Crystal & Symmetry & Case & experiment & Method & Remark & Result \\
\hline
Y-123 (Ba$_{2}$YCu$_{3}$O$_{7}$) & - & - & - & r²SCAN & - & largest atomic moment 0.40 μB; magnetisation 0.00 T; size of the spin polarisation at Fermi level 0.00 %; lead of parallel spins over the best other order -26 meV per magnetic atom \\
orthorhombic ZnSbO$_{3}$F & Pca2$_{1}$, orthorhombic & - & - & HSE & - & calculated band gap 2.28 eV \\
orthorhombic LiAgSiS$_{3}$ & C222$_{1}$, orthorhombic & - & - & r²SCAN+rVV10 & - & calculated band gap 2.58 eV \\
orthorhombic La$_{2}$Th (1 0 1) surface & Immm, orthorhombic & - & - & r²SCAN+rVV10 & - & surface energy 0.98 J/m2 \\
Nb3In2C2 & P-3m1 & (0001) surface, sites: 2 & - & the study of adsorption in the RPA (on RPBE's orbitals and r²SCAN's structures) & - & adsorption energy of CO in the RPA 0.23 eV; energy of CO on one atom less that at its best other site, in the RPA -0.04 eV \\
chalcopyrite ZnGeAs2 & I-42d & - & volume 22.40 Å³/atom (diffraction) & r²SCAN+rVV10 & - & volume 22.3 Å³/atom \\
trigonal MgBe$_{2}$Te$_{2}$Se & P3m1, trigonal & - & - & HSE & - & calculated least direct gap 3.18 eV; calculated band gap with spin-orbit coupling 2.50 eV \\
orthorhombic LiCrVO$_{4}$ & Imma, orthorhombic & - & - & r²SCAN+U & - & bulk modulus 132 GPa \\
triclinic Ba$_{4}$Fe$_{4}$(PO$_{4}$)(SO$_{4}$)$_{7}$ & P1, triclinic & - & - & r²SCAN+U & the magnetic order is undecided & largest atomic moment 3.97 μB; magnetisation 0.02 T; lead of parallel spins over the best other order -1 meV per magnetic atom \\
hexagonal LiTaB$_{3}$ & P6/mmm, hexagonal & - & - & r²SCAN & - & net moment 0.00 μB/atom \\
rhombohedral AgInSe$_{2}$ & R$\bar{3}$m, rhombohedral & - & AgInSe2 (I-42d): cohesive energy 3.122 eV per atom (heat of atomization); AgInSe2 (chalcopyrite, I-42d): density 5.81 g/cm³ (X-ray) & r²SCAN+rVV10 & - & density 7.13 g/cm³; energy above competing phases 23 meV/atom; cohesive energy 3.28 eV/atom \\
tetragonal YWPd$_{6}$ & P4/mmm, tetragonal & - & - & r²SCAN & - & bulk modulus 175 GPa \\
BTe & P63/mmc & - & - & HSE & - & calculated band gap 1.64 eV \\
triclinic Hf$_{3}$SnO$_{8}$ & P$\bar{1}$, triclinic & vacancy on the O sublattice & - & the study of a defect (r²SCAN, against HSE06's band edges) & - & defect's formation energy in mid-gap, under the growth that favours it 1.19 eV \\
C-type La$_{2}$O$_{3}$ & - & - & - & r²SCAN & - & shear modulus 43 GPa; Young's modulus 114 GPa \\
ThOs2P2 & Pnma & - & - & r²SCAN+rVV10, harmonic & - & lowest optical phonon at Γ (negative if imaginary) by r2SCAN 77 cm⁻¹; highest phonon at Γ without the LO shift by r2SCAN 483 cm⁻¹; lowest phonon among the waves that double the cell (negative if imaginary) by r2SCAN 46 cm⁻¹; most imaginary phonon (negative, or 0 if there is none) by r2SCAN 0 cm⁻¹; top of the phonon spectrum by r2SCAN 492 cm⁻¹; mean phonon frequency by r2SCAN 221 cm⁻¹ \\
hexagonal Cs$_{2}$ZrTi$_{3}$O$_{9}$ & P6$_{3}$/m, hexagonal & - & - & r²SCAN & - & net moment 0.00 μB/atom \\
Sr5Pb3F & I4/mcm & - & - & r²SCAN & - & largest atomic moment 0.09 μB; magnetisation 0.03 T; size of the spin polarisation at Fermi level 47 %; lead of parallel spins over the best other order 7 meV per magnetic atom \\
tetragonal ScTaCN & P4/nmm, tetragonal & - & - & r²SCAN & - & energy of formation -1.44 eV/atom \\
orthorhombic Co$_{2}$Te$_{3}$O$_{12}$ & Cmm2, orthorhombic & - & - & r²SCAN & - & shear modulus 72 GPa; Young's modulus 187 GPa \\
monoclinic Na$_{4}$CuSc$_{2}$In$_{3}$ZrS$_{12}$ & C2/m, monoclinic & - & - & DD-r²SCANH with spin-orbit coupling & - & calculated band gap 1.72 eV \\
cubic Cs$_{2}$AgAlF$_{6}$ & Fm$\bar{3}$m, cubic & - & - & r²SCAN+rVV10 & - & mean electron mass 0.60 m_e \\
rhombohedral Mg$_{2}$MoB$_{4}$ & R$\bar{3}$m, rhombohedral & - & - & DFT-LDA & - & calculated band gap 0.00 eV \\
spinel ZnAl$_{2}$S$_{4}$ & - & - & - & HSE & - & energy of formation -1.18 eV/atom \\
Y2C2Te & Cmcm & - & - & r²SCAN+rVV10 & - & shear modulus 45 GPa; Young's modulus 115 GPa \\
tetragonal PdAg$_{2}$ (1 0 3) surface & I4/mmm, tetragonal & - & - & r²SCAN+rVV10 & - & surface energy 1.40 J/m2 \\
tetragonal La$_{3}$AsS$_{2}$ & I4/mmm, tetragonal & - & - & r²SCAN & - & bulk modulus 78 GPa \\
monoclinic MoB$_{2}$O$_{6}$ & P2/c, monoclinic & - & - & r²SCAN & - & shear modulus 27 GPa; Young's modulus 65 GPa \\
omeiite (OsAs$_{2}$) & - & - & - & r²SCAN & - & bulk modulus 181 GPa \\
cubic LiMg$_{3}$Cu$_{4}$Sb$_{4}$ & P$\bar{4}$3m, cubic & - & - & r²SCAN & - & volume 19.3 Å³/atom \\
wurtzite-derived Mg$_{2}$PN$_{3}$ & - & - & - & r²SCAN+rVV10 & - & density 3.14 g/cm³; energy above competing phases -247 meV/atom; cohesive energy 4.77 eV/atom \\
YCuTe2 & P-3m1 & - & YCuTe2 (low-temperature trigonal, P-3m1): band gap 0.6 eV (ceramic) & HSE & - & calculated band gap 1.57 eV \\